First-principles data

When diarsenic triselenide (P-3m1, no. 164) ((0001)-plane biaxial strain: +0.8%) is calculated with B1WC, the calculated smallest direct gap is 1.129 eV. When unstrained As2Se3 (phase not stated) is measured, the smallest direct gap is 2.0 eV (single crystal, 300 K, optical absorption).

We ran HSE06+D3(BJ) on ordered Zr0.75Ti0.25S2 (R-3m, no. 166) and found that its calculated smallest direct gap is 1.313 eV.

We ran DFT (PBEsol) on CdHgZn6S8 (P3m1) and found that its calculated smallest direct gap is 0.835 eV.

When the silver magnesium aluminum sulfide AgMg2AlS4 (I-42m, no. 121) is calculated with WC, the calculated smallest direct gap is 2.583 eV.

When ordered Mg0.8Zn0.2O (R-3m, no. 166) is calculated with hybrid DFT (HSE06), the calculated smallest direct gap is 5.312 eV.

We ran DFT (r2SCAN) on Al5P2As2Sb (I-4m2) and found that its calculated smallest direct gap is 1.296 eV.

We ran DD-r²SCANH on HfZrN2O (I4mm) (+1.5% uniaxial strain along [110]) and found that its calculated smallest direct gap is 3.545 eV.

We ran MS0 on GaB4N3P2 (Imm2, no. 44) and found that its calculated smallest direct gap is 1.661 eV.

When wurtzite ZnO (P63mc) (+1.6% biaxial strain in the (11-20) plane, other dimensions held) is calculated with TASK, the calculated smallest direct gap is 1.982 eV. Experiment gives unstrained ZnO (P63mc) a band gap of 3.2 eV (300 K).

When Cd3Zn3S2Se4 (P3m1, no. 156) is calculated with hybrid DFT (HSE06), the calculated smallest direct gap is 1.752 eV.

When the barium lanthanum zirconium oxide BaLa2ZrO6 (R3, no. 146) is calculated with optB86b-vdW, the calculated smallest direct gap is 4.222 eV.

When K2HfTeO6 (Fm-3m, no. 225) (+2.4% [001] uniaxial strain, lateral dimensions fixed) is calculated with hybrid DFT (HSE06), the calculated smallest direct gap is 4.108 eV.

We ran HISS+SOC on Zn2GeSiAs4 (I-42m) and found that its calculated smallest direct gap is 0.758 eV.

When ordered Ge0.375Si0.625C (P3m1, no. 156) is calculated with SCAN, the calculated smallest direct gap is 3.212 eV.

We ran DD-PBE0 on AlBN2 (Pmn21) and found that its calculated smallest direct gap is 6.403 eV.

When GeCu2O4 (Fddd, no. 70) is calculated with hybrid DFT (HSE06), the calculated smallest direct gap is 3.772 eV and the largest spin moment on one atom is 0.762 μB. In the lab, GeCu2O4 (I41/amd) shows an ordered moment of 0.89 μB (for Cu, 2 K, neutron powder diffraction).